First-principles data

In the lab, bulk SiO2 (P42/mnm) shows an optical gap of 8.75 eV (single crystal, 290 K, optical absorption threshold). At the HSE06@PBE level, the (100) surface plane of SiO2 in Pna21 (10.2 Å film) shows a calculated direct gap Eg,dir of 4.246 eV. According to r2SCAN, the (010) surface plane of Nb2Se3 in P21/m (6.9 Å film) has an E_vac − EF of 4.95 eV. Experiment gives bulk GeO2 (hexagonal, quartz type, P3121) a band gap of 6.6 eV. According to HSE06@PBE, the (0001) surface plane of α-quartz GeO2 (9.6 Å film) has a calculated energy gap of 5.30 eV. At the LDA level, ordered In0.5Ga0.5ScO3 in R3 (remark: doubtful) shows a hole effective mass mh* harmonically averaged over directions of 2.087 m₀. According to PBEsol, the (110) surface of Si2CGe in I-42d (3.5 Å film) has an electron affinity of 4.30 eV. According to PBEsol, ordered Cs0.25Rb1.75O in P-43m has a cell volume per atom of 25.7 Å³ per atom. According to LDA, Sn3Se5S in R3 has an electron effective mass of 0.26 m₀. At the PBE level, a sheet of WMoS4 in C2/m (2 layers) shows an electron affinity of 4.00 eV. Experimentally, undoped CuP2 (P21/c) has a band gap of 1.51 eV (optical absorption edge at room temperature). At the B3LYP level, silver replacing copper in CuP2 in P21/c (1 in 8) shows a calculated largest eigenvalue gap in the neighborhood of the Fermi level of 1.939 eV and a calculated HOMO-LUMO gap of 1.939 eV. According to HSEsol, Ag3Cr3Se2STe3 in Cm (remark: doubtful: the step to a band edge, which was taken from another method's bands, may not hold here) has a calculated energy gap of 0.22 eV. At the revTPSS level, the (110) surface plane of LaSO in Cmce (5.4 Å film) (remark: doubtful: it includes the strain energy of another functional's geometry) shows a γ_surf of 0.92 J m⁻². According to PBE, Bi2LaFeO6 in R3 (remark: doubtful) has an electron effective mass of 4.41 m₀. At the PBE+D3 level, the (100) surface plane of MgHg2Te3 in I-4m2 (4.6 Å film) shows an electron affinity of 3.45 eV. At the HSE06@PBE level, a sheet of InGaSe2 in Cm (3 layers) (remark: doubtful) shows an electron affinity of 3.68 eV. At the r2SCAN level, a neutral missing cadmium atom in CdO in Fm-3m (32-atom cell) shows a mean radial shift ⟨Δr⟩ of the defect's first neighbours (negative if inward) of 0.165 Å and a maximum atomic displacement in the host lattice of 0.165 Å. At the r2SCAN+SOC level, the (001) surface plane of CoWP in Pnma (6.7 Å film) (remark: doubtful: it includes the strain energy of another functional's geometry) shows a γ_surf of 2.60 J m⁻². At the PBEsol level, ordered MnSi0.5Ge0.5 in P21 shows a D(E) averaged from about 0.2 eV below to about 0.2 eV above EF of 0.744 states/eV per atom, a degree of spin polarisation around EF of -36.24 % and a largest atomic spin magnetic moment of 1.142 Bohr magnetons. According to LDA, the (10-10) surface of Ti2HfCN2 in P-3m1 (8.0 Å film) has a γ_surf of 3.51 J m⁻². At the PBEsol level, ordered Sr0.5Ca0.5H2 in P4/mmm shows a calculated HOMO-LUMO gap of 0.000 eV. At the MACE-MPA-0 (machine-learned potential) level, a neutral missing tellurium atom (site 2 of 2) in SnGe2SeTe2 in Cm (24-atom cell, from the pure elements) shows a formation energy E_f of 1.66 eV. According to PBEsol+D3(BJ), the (11-20) surface plane of ZnSiCS in R3m (8.2 Å film) has an E_vac − E_VBM of 4.72 eV. At the optB86b-vdW level, phosphorus replacing antimony in Ti3Sb in Pm-3n (25% P) shows a D(E) averaged from about 0.4 eV below to about 0.4 eV above EF of 1.272 states/eV per atom. At the r2SCAN level, a neutral B interstitial in ZrTi3N4 in Cmmm (32-atom cell, from the pure elements) (remark: doubtful: it includes the strain energy of another functional's geometry) shows a formation energy E_f of 4.07 eV. At the SevenNet-0 (machine-learned potential) level, K2PtCl6-type Rb2HfCl6 shows a cell volume per atom of 31.3 Å³ per atom.